DFT results

Within DD-r2SCANH, a neutral vacancy on the astatine sublattice (site 3 of 4) in CdAt3 (C2, no. 5) (32-atom supercell) (remark: doubtful) is found to have a calculated widest gap near the Fermi level of 1.610 eV.
Phosphorus replacing sulfur in Cu2GeSSe2 (Cm, no. 8) (substituted fraction x = 1/6) was studied in DFT-HSE06, where its calculated widest gap near the Fermi level equals 0.983 eV and its calculated gap between filled and empty levels equals 0.000 eV.
C substituting for O (site 2 of 4) in CaAl2O4 (P21/m) (1 in 32) was studied in DFT-HSE06, where its calculated widest gap near the Fermi level equals 2.412 eV, its calculated gap between filled and empty levels equals 2.412 eV, its net spin moment of the cell equals 2 μB and its largest spin moment on one atom equals 1.036 μB.
Within r2SCANh, a neutral hafnium antisite on the tin site (site 1 of 2) in Sn2HfGeO8 (Cm, no. 8) (36-atom supercell) is found to have a calculated widest gap near the Fermi level of 4.295 eV and a calculated gap between filled and empty levels of 4.295 eV.
Within DFT-HSE06, Zn3MgSe2Te2 (Cm, no. 8) is found to have a calculated widest gap near the Fermi level of 1.480 eV and a calculated gap between filled and empty levels of 1.480 eV.
A neutral N vacancy (next to 1 Al, 4 Sc and 1 Y) in YSc2AlN4 (Cmmm) (32-atom cell) was studied in DFT-HSE06 (remark: doubtful: the run may have ended in a false, metastable or unconverged electronic or spin state), where its calculated widest gap near the Fermi level equals 0.479 eV and its calculated gap between filled and empty levels equals 0.000 eV.
CsSrCO3F (Amm2) was studied in LC-ωPBE, where its calculated widest gap near the Fermi level equals 11.56 eV and its calculated gap between filled and empty levels equals 11.56 eV.
Within DFT-HSE06, sulfur replacing selenium in lead diselenide (I4/mcm, no. 140) (substituted fraction x = 1/16) is found to have a calculated widest gap near the Fermi level of 0.272 eV and a calculated gap between filled and empty levels of 0.272 eV.
Hg substituting for Zn (site 1 of 3) in MgCdZn6S8 (P-42m) (1 in 12) was studied in GW (G0W0@r2SCAN), where its calculated widest gap near the Fermi level equals 3.190 eV and its calculated gap between filled and empty levels equals 3.190 eV.
Iodine replacing chlorine (site 1 of 2) in SnCdNa2Cl6 (R3, no. 146) (substituted fraction x = 1/24) was studied in DFT-r2SCAN, where its calculated widest gap near the Fermi level equals 3.086 eV and its calculated gap between filled and empty levels equals 3.086 eV.
Within DD-r2SCANH, Co substituting for Ga in Rb3GaF6 (P-1) (1 in 4) (remark: doubtful) is found to have a calculated widest gap near the Fermi level of 9.593 eV.
HfCuInSe3 (Cmcm, no. 63) was studied in DFT-PBEsol, where its calculated widest gap near the Fermi level equals 0.209 eV and its calculated gap between filled and empty levels equals 0.209 eV.
Within DFT (LDA), Sc substituting for Mo in 2H-MoTe2 (P63/mmc) (1 in 8) (remark: doubtful: the moment doesn't fit the electron count, so bands are partly filled on this k-mesh) is found to have a calculated widest gap near the Fermi level of 0.287 eV and a calculated gap between filled and empty levels of 0.000 eV. As measured, undoped MoTe2 (2H, P63/mmc) has a band gap of 1.0 eV (bulk, indirect).
A neutral chlorine antisite on the selenium site in AsSeCl (C2/m, no. 12) (36-atom supercell) was studied in optB88-vdW, where its calculated widest gap near the Fermi level equals 1.079 eV and its calculated gap between filled and empty levels equals 0.000 eV.
Phosphorus replacing oxygen (site 3 of 4) in WBa2O5 (Pnma, no. 62) (substituted fraction x = 1/20) was studied in r2SCAN+D3(BJ)-ATM, where its calculated widest gap near the Fermi level equals 1.006 eV and its calculated gap between filled and empty levels equals 0.000 eV. As measured, undoped WBa2O5 (Pnma) has a band gap of 3.9 eV (powder, UV-vis diffuse reflectance).
Within DFT-HSE06, selenium replacing sulfur (site 1 of 2) in CaBa2B2S6 (C2/m, no. 12) (substituted fraction x = 1/18) is found to have a calculated widest gap near the Fermi level of 3.128 eV and a calculated gap between filled and empty levels of 3.128 eV.
Pb substituting for Cd in zinc-blende CdS (F-43m) (1 in 16) was studied in B3PW91, where its calculated widest gap near the Fermi level equals 2.071 eV and its calculated gap between filled and empty levels equals 2.071 eV. When undoped CdS (sphalerite, F-43m) is measured, the band gap is 2.42 eV (298 K).
Within DFT-PBEsol, a neutral vacancy on the aluminum sublattice (site 1 of 2) in Al3Ga4Sb7 (P1, no. 1) (28-atom supercell) is found to have a calculated widest gap near the Fermi level of 0.396 eV and a calculated gap between filled and empty levels of 0.000 eV.
HfTi3O8 (Cm) was studied in DFT-r2SCAN, where its calculated widest gap near the Fermi level equals 2.688 eV and its calculated gap between filled and empty levels equals 2.688 eV.
A neutral vacancy on the iridium sublattice in IrPTe (P213, no. 198) (24-atom supercell) was studied in DFT-HSE06, where its calculated widest gap near the Fermi level equals 0.649 eV and its calculated gap between filled and empty levels equals 0.000 eV.
Sulfur replacing selenium (site 1 of 2) in Ga3Cu3Se2Te4 (Cc, no. 9) (substituted fraction x = 1/4) was studied in TM, where its calculated widest gap near the Fermi level equals 0.359 eV and its calculated gap between filled and empty levels equals 0.359 eV.
A neutral carbon self-interstitial in CuN3C3H4Cl (P-1, no. 2) (24-atom supercell) was studied in r2SCAN+D3(BJ), where its calculated widest gap near the Fermi level equals 1.109 eV and its calculated gap between filled and empty levels equals 0.768 eV.
Hf substituting for Zr (site 2 of 4) in Zr4S7Se (P3m1) (1 in 12) was studied in HSE06+D3(BJ), where its calculated widest gap near the Fermi level equals 1.240 eV and its calculated gap between filled and empty levels equals 1.240 eV.
Within r2SCAN0, PdKCsH4 (I-4m2, no. 119) is found to have a calculated widest gap near the Fermi level of 4.602 eV and a calculated gap between filled and empty levels of 4.602 eV.
Within BEEF-vdW, tellurium replacing sulfur (next to 1 As and 3 Bi) in Bi3AsS6 (Cmc21, no. 36) (substituted fraction x = 1/24) is found to have a calculated widest gap near the Fermi level of 1.368 eV and a calculated gap between filled and empty levels of 1.368 eV.
Selenium replacing iodine (site 1 of 2) in SnSrNa2I6 (R3, no. 146) (substituted fraction x = 1/18) was studied in DFT-HSE06, where its calculated widest gap near the Fermi level equals 2.620 eV, its calculated gap between filled and empty levels equals 0.775 eV, its net spin moment of the cell equals 1 μB and its largest spin moment on one atom equals 0.204 μB.
Within GW (G0W0@r2SCAN), hafnium replacing aluminum in monoclinic aluminium niobate (C2/m, no. 12) (substituted fraction x = 1/6) is found to have a calculated widest gap near the Fermi level of 3.907 eV and a calculated gap between filled and empty levels of 1.144 eV.
Phosphorus replacing tellurium (2-fold site) in Al5Sb3Te3 (Pm, no. 6) (substituted fraction x = 1/9) was studied in M06-SX, where its calculated widest gap near the Fermi level equals 1.265 eV, its calculated gap between filled and empty levels equals 1.265 eV, its net spin moment of the cell equals 1 μB and its largest spin moment on one atom equals 0.329 μB.
Selenium replacing oxygen in zircon-type scandium orthovanadate (substituted fraction x = 1/24) was studied in DFT-PBEsol, where its calculated widest gap near the Fermi level equals 1.699 eV and its calculated gap between filled and empty levels equals 1.699 eV. In the lab, undoped ScVO4 (I41/amd) shows an optical gap of 3.49 eV (77 K, lowest band of the luminescence excitation spectrum).
Within DD-r2SCANH, silver replacing silicon in modified spinel dimagnesium silicate (substituted fraction x = 1/8) is found to have a calculated widest gap near the Fermi level of 3.771 eV, a calculated gap between filled and empty levels of 3.515 eV, a net spin moment of the cell of 3 μB and a largest spin moment on one atom of 0.668 μB. In the lab, undoped Mg2SiO4 (forsterite, olivine, Pnma) shows a band gap of 8.8 eV (approximate).
hexagonal gallium sesquisulfide (P61, no. 169) was studied in r2SCAN+D3(BJ), where its calculated widest gap near the Fermi level equals 2.366 eV and its calculated gap between filled and empty levels equals 2.366 eV. When Ga2S3 (Cc) is measured, the band gap is 3.2 eV.
Within DFT-HSE06, TiOsRuSi (F-43m) is found to have a calculated widest gap near the Fermi level of 0.822 eV and a calculated gap between filled and empty levels of 0.822 eV.